DFT results

| crystal | symmetry | system | theory | remark | result | measured |
|---|---|---|---|---|---|---|
| double perovskite La₂ZnPtO₆ | - | (010)-oriented surface, film thickness 11.4 Å | rMS-RPBEl | - | electron affinity 4.22 eV | - |
| monoclinic VMo₂ | C2/m | - | HSE06 | - | density of states within about 0.2 eV of the Fermi level 0.443 states/eV per atom | - |
| NbPd2 | - | (010) film, about 10 Å thick | PBEsol | - | density of states within about 0.2 eV of the Fermi level 0.882 states/eV per atom | - |
| Ca₂PdAu | - | (110) film, thickness ~10 Å, Mg replacing the outermost Ca atoms | PBEsol | - | work function 3.76 eV | - |
| monoclinic Ta₃TiCu₆Ga₂ | Cm | - | PET-OMat-S (machine-learned potential) | - | formation energy 0.02 eV/atom | - |
| BaPdP | - | (11-20) film, about 8 Å thick (on the ordered crystal's own axes) | PBEsol | - | work function 3.21 eV | - |
| PtV2Te6 | C2/m | sheet, 2 layers | HISS | - | magnetic moment 0.34 μB/atom | - |
| SrNi4P2 | Cmmm | (110) surface, 14.9 Å film | r2SCAN | - | surface energy 1.36 J/m2 | - |
| trigonal Pd₃Ni₃Ge₂Si | P31m | neutral interstitial nitrogen atom, 27-atom host supercell | r2SCAN+rVV10 | - | density of states within about 0.4 eV of the Fermi level 0.312 states/eV per atom | - |
| tetragonal WCoNi₂ | I4/mmm | (100)-oriented surface, film thickness 3.5 Å | HSE03 | doubtful: the cells may be in different spin or electronic states, so their differences needn't come from the stated change | work function 4.80 eV | - |
| tetragonal HfNi₄ | I4/m | - | r2SCAN | - | density of states within about 0.4 eV of the Fermi level 1.091 states/eV per atom; shear modulus (Hill average) 55.39 GPa; Young's modulus (Hill average) 151.9 GPa; elastic constant C11 271.0 GPa; elastic constant C12 141.1 GPa; elastic constant C13 175.0 GPa | - |
| monoclinic In₂V₂O₇ | C2/m | - | PBEsol | - | lattice constant a 6.320 Å; lattice constant b 9.147 Å; lattice constant c 5.136 Å; β of the conventional cell 99.98 ° | - |
| WZ InP | - | - | r2SCAN | - | lattice constant a 4.169 Å; lattice constant c 6.846 Å | InP (P63mc): a = 4.142, c = 6.801 Å (nanostructure, X-ray diffraction) |
| cubic MgAg₂Cu | Fm3̄m | (110)-oriented surface, film thickness 4.4 Å | HSE06 | doubtful | density of states within about 0.2 eV of the Fermi level 0.340 states/eV per atom | - |
| hexagonal Zr₃Rh₂AuAl₃ | P6̄2m | neutral aluminum monovacancy, 27-atom host supercell | WC | - | density of states within about 0.4 eV of the Fermi level 0.490 states/eV per atom | - |
| tetragonal MgRh₄In₃ | I4/mmm | thallium substituting for indium (site 1 of 2), 8.33% Tl-doped | r2SCAN | - | density of states within about 0.4 eV of the Fermi level 0.250 states/eV per atom | - |